Calculated properties

Crystal; Symmetry; Case; Functional; Volume [Å^3/atom]; measured
Nb3AlC2; P63/mmc; -; revPBE; 13.7; -
hexagonal-diamond Ge; P63/mmc; started as lonsdaleite; PBEsol; 23.0; Ge (Fd-3m): volume = 22.64 Å³/atom (298 K, diffraction)